According to HSE06, ZrAgRbS₃ (No. 36) has a calculated minimum vertical gap between the valence and conduction bands of 2.22 eV and a calculated band-gap energy (incl. SOC) of 2.21 eV. According to HSE06, Ca₂₇SO₅₃ (No. 107) has a calculated energy gap of 4.2 eV. At the r2SCAN+rVV10 level, AuSb7Te16F48 (P1) shows a calculated energy gap of 0.3 eV. At the r2SCAN level, chalcopyrite ZnSiP₂(102) surface shows a surface energy σ of 1.0 J/m². According to r2SCAN, NbSr₂O₄(001) surface (No. 139) (remark: on (001), C next to Sr, H to O) has a r2SCAN dissociative adsorption energy of CH₄ (adjacent fragments) of 0.66 eV. At the r2SCAN level, a neutral calcium monovacancy in Ca₅Sb₂Te₂ (No. 64) (Ca-rich) shows a defect formation energy of 2.8 eV. At the r2SCAN+rVV10 level, Al₂CuAgTe₂Se₂ (No. 5) shows a total magnetic moment per atom of 0.0 μB per atom. At the r2SCAN level, trigonal Bi₂Pt (No. 157) shows a total magnetic moment per atom of 0.0 μB per atom. According to r2SCAN, CdHf₁₅Ge₁₆ (No. 8) has a total magnetic moment per atom of 0.0 μB per atom. According to r2SCAN+rVV10, Cd₃Te₂Se(001) surface (No. 119) has an IP of 5.5 eV. According to r2SCAN, against HSE06's band edges, interstitial Cu in Zn2Ga2O5 (R3m) has a min(ET − EV, EC − ET) for the deepest defect level of 1.06 eV. At the DD-r2SCANH with spin-orbit coupling level, As₄S₅ (No. 11) shows a calculated energy gap of 3.0 eV. At the r2SCAN level, TiHf₂N₃ (No. 194) shows a cell volume per atom of 11 Å³/atom. At the r2SCAN level, SnHfSc (No. 129) shows a Wulff shape elongation of 1, a flatness of the equilibrium crystal habit of 1.734, a largest {hkl} Wulff area fraction of 41 %, a surface energy weighted by Wulff facet area fractions of 1.19 J/m², a ΔEf (5 nm particle) of -0.317 eV/atom and a sphericity of the equilibrium crystal shape of 0.86. At the r2SCAN level, Ga₅Ti₂Zr (No. 139) shows a shear modulus of 78 GPa and a Young's modulus (Y) of 191 GPa. According to r2SCAN, AlAuCd₂S₄ (No. 121) has a clamped-ion permittivity ε∞ computed with the r2SCAN functional of 6.12. According to r2SCAN, MoNb₃(221) surface (No. 223) has a surface energy σ of 2.5 J/m². According to r2SCAN+rVV10, InSiS₃ (No. 162) has a total magnetic moment per atom of 0.0 μB per atom. According to r2SCAN+U, the (001) surface of V3O5 (P2/c) has a surface energy σ of 1.2 J/m². According to r2SCAN, Al₄La₂O₉(111) surface (No. 55) has an IP of 5.8 eV. Experiment gives InCa2N (Cmcm) a volume of 22.16 Å³/atom (diffraction). At the r2SCAN level, InCa₂N (No. 63) shows a cell volume per atom of 22 Å³/atom. According to r2SCAN, PtB (R-3m) has a shear modulus of 65 GPa and a Young's modulus (Y) of 177 GPa. According to r2SCAN+rVV10, BiPdCa(210) surface (No. 62) has a vacuum work function of 3.7 eV. According to r2SCAN, In₂AgSbTe₂ (No. 8) has a cell volume per atom of 35 Å³/atom. At the r2SCAN level, LaGeBi (Cmcm) shows a shear modulus of 39 GPa and a Young's modulus (Y) of 97 GPa. At the r2SCAN+U ΔSCF, scaled to measurement level, Ga₄Y₂Ba₆O₁₅ (No. 13) shows an estimated lowest 4f→5d absorption energy of Ce³⁺ of 2.97 eV. At the r2SCAN+U level, MnCa₄O₅ (No. 166) shows a shear modulus of 73 GPa and a Young's modulus (Y) of 184 GPa. At the r2SCAN level, the (210) surface of HfCuGe (Pnma) (slab: large) shows a DFT-r2SCAN adsorption energy of atomic hydrogen of -0.625 eV. At the revTPSS level, Al₂Co (No. 227) shows a formation energy per atom of -0.4 eV/atom. At the r2SCAN+rVV10 level, HgCuAgGeS₄(101) surface (No. 82) shows a surface energy σ of 0.5 J/m². According to r2SCAN+rVV10, Cd₂MgTe₂S (No. 36) has a cell volume per atom of 30 Å³/atom. According to r2SCAN, AlNb₄C₂ (No. 63) has a total magnetic moment per atom of 0.0 μB per atom.